vdW-DF2 run on rock-salt EuS in Fm-3m finished: isotropic shear modulus = 35.3 GPa, isotropic Young's modulus = 85.3 GPa, isotropic Poisson's ratio = 0.206, elastic constant C11 = 118 GPa, elastic constant C12 = 13.4 GPa, elastic constant C13 = 13.4 GPa; vs experiment: C11 130 GPa (ultrasonic velocity), C12 11 GPa (ultrasonic velocity)
r2SCAN0 run on δ-aluminium oxyhydroxide in No. 31 finished: isotropic shear modulus = 153 GPa, isotropic Young's modulus = 359 GPa, isotropic Poisson's ratio = 0.169, elastic constant C11 = 462 GPa, elastic constant C12 = 77.0 GPa, elastic constant C13 = 111 GPa; vs experiment: shear modulus 145.2 GPa (single crystal, Brillouin scattering)
LAK run on NaAl11O17 in P63/mmc finished: isotropic shear modulus = 76.0 GPa, isotropic Young's modulus = 198 GPa, isotropic Poisson's ratio = 0.301, elastic constant C11 = 350 GPa, elastic constant C12 = 135 GPa, elastic constant C13 = 67.3 GPa; vs experiment: Young's modulus 210 GPa (beta alumina, ceramic, nominal composition), Poisson's ratio 0.25 (β-Al2O3), C11 351 GPa (beta alumina, single crystal, optical interferometry), C12 143 GPa (beta alumina, single crystal, inelastic neutron scattering)
HSE06+D3 run on zircon gadolinium vanadate finished: isotropic shear modulus = 50.1 GPa, isotropic Young's modulus = 134 GPa, isotropic Poisson's ratio = 0.341, elastic constant C11 = 257 GPa, elastic constant C12 = 47.0 GPa, elastic constant C13 = 88.0 GPa
rev-vdW-DF2 run on antifluorite lithium oxide finished: isotropic shear modulus = 71.3 GPa, isotropic Young's modulus = 166 GPa, isotropic Poisson's ratio = 0.161, elastic constant C11 = 206 GPa, elastic constant C12 = 19.1 GPa, elastic constant C13 = 19.1 GPa; vs experiment: Young's modulus 140 GPa (ceramic), C11 202 GPa (300 K, inelastic neutron scattering), C12 25 GPa
r2SCAN+D4 run on monoclinic Cu6Sn5 finished: isotropic shear modulus = 44.6 GPa, isotropic Young's modulus = 116 GPa, isotropic Poisson's ratio = 0.303, elastic constant C11 = 168 GPa, elastic constant C12 = 66.7 GPa, elastic constant C13 = 62.8 GPa; vs experiment: shear modulus 32.68 GPa (293 K, from Young's modulus and Poisson's ratio measured in compression), Young's modulus 112.3 GPa (nanoindentation), Poisson's ratio 0.31 (ultrasonic pulse-echo)
PBE0 run on cubic potassium niobate finished: isotropic shear modulus = 130 GPa, isotropic Young's modulus = 321 GPa, isotropic Poisson's ratio = 0.236, elastic constant C11 = 438 GPa, elastic constant C12 = 85.7 GPa, elastic constant C13 = 85.7 GPa; vs experiment: C11 255 GPa (cubic perovskite), C12 80 GPa (cubic perovskite)
vdW-DF2 run on cubic perovskite barium zirconate finished: isotropic shear modulus = 88.4 GPa, isotropic Young's modulus = 219 GPa, isotropic Poisson's ratio = 0.241, elastic constant C11 = 269 GPa, elastic constant C12 = 77.0 GPa, elastic constant C13 = 77.0 GPa; vs experiment: shear modulus 103 GPa, Young's modulus 243 GPa, Poisson's ratio 0.31